Compound	Space group	Case	observed	Theory	Result
NbTaO5	C2, No. 5	-	-	LDA	calculated largest Eg near the Fermi energy 2.768 eV; calculated HOMO-LUMO energy gap ΔEHL 2.768 eV
Hg2Zn2STe3	Cm	-	-	revPBE0	calculated largest Eg near the Fermi energy 1.356 eV; calculated HOMO-LUMO energy gap ΔEHL 1.356 eV
wolframite-type ScTaO4	P2/c	Al substituting for Sc, 1 in 4	-	GW (G0W0 from r2SCAN)	calculated largest Eg near the Fermi energy 5.912 eV; calculated HOMO-LUMO energy gap ΔEHL 5.912 eV
Hg2TeBr3	P21/c, No. 14	In_Hg center (4-fold site), x_In = 6.25%	undoped Hg2TeBr3 (P21/c): band gap = 2.03 eV (optical absorption edge)	DD-r2SCANH	calculated largest Eg near the Fermi energy 1.732 eV; calculated HOMO-LUMO energy gap ΔEHL 1.227 eV; cell spin magnetic moment 1 μ_B; largest local spin magnetic moment μ_spin 0.318 μ_B